Simulation summary

DFT (PBEsol) predicts that CuAu-I ordered InGaAs2 (P-4m2) (-0.75% biaxial strain in the (001) plane) has a volume of 25 Å³ per atom. r2SCAN meta-GGA gives rhombohedral Bi1 Ga1 In1 P1 (#160) a volume of 29 Å³ per atom. DFT-LDA gives Ge3ZrHf2O9 (P4/mmm) a volume of 13 Å³ per atom. DFT (PBEsol) predicts that L12 Ni$_3$Si (+1.2% biaxial strain in the (111) plane) has a volume of 11 Å³ per atom. DFT (PBE) predicts that CoPt2Ni (Cmmm) (-1% biaxial strain in the (010) plane) has a volume of 13 Å³ per atom. PET-OMat-S (machine-learned potential) gives trigonal C1 Hf1 N2 Nb2 (#156) (-1% biaxial strain in the (11-20) plane) a volume of 11 Å³ per atom. SevenNet-0 (machine-learned potential) predicts that tetragonal As2 Ba1 Mn1 Nb1 (#119) has a volume of 23 Å³ per atom. PBE+D3(BJ) gives β-GaSe (P63/mmc) a volume of 25 Å³ per atom. In experiments on it, the volume is 24.13 Å³/atom (diffraction). PET-MAD-S 1.6+D3(BJ) (machine-learned potential) gives tetragonal Cu1 In1 Se4 Zn2 (#121) (at 1.5 GPa) a volume of 23 Å³ per atom. EAM (force field) gives α′-CoFe (-2% biaxial strain in the (001) plane) a volume of 11 Å³ per atom. When unstrained CoFe (Pm-3m) is measured, the volume is 11.66 Å³/atom (diffraction). rev-vdW-DF2 gives PdSe2 (Pa-3) (+1.5% biaxial strain in the (010) plane) a volume of 20 Å³ per atom. In experiments on unstrained PdSe2 (Pbca), the volume is 21.20 Å³/atom (diffraction). rSCAN gives LaInO3 (P3m1) a volume of 14 Å³ per atom. Experiment gives LaInO3 (Pnma) a volume of 13.97 Å³/atom (295 K, diffraction). SevenNet-l3i5 (machine-learned potential) predicts that rhombohedral Hf1 O6 Pb2 Sn1 (#160) has a volume of 14 Å³ per atom. PET-OMat-S (machine-learned potential) predicts that tetragonal Co2 Ge1 Ru2 Si1 Zn2 (#115) has a volume of 13 Å³ per atom. optB86b-vdW gives monoclinic Ge1 Si2 (#12) a volume of 21 Å³ per atom. MEAM (force field) gives tetragonal Co3 Fe1 Mn1 Ni3 (#115) a volume of 11 Å³ per atom.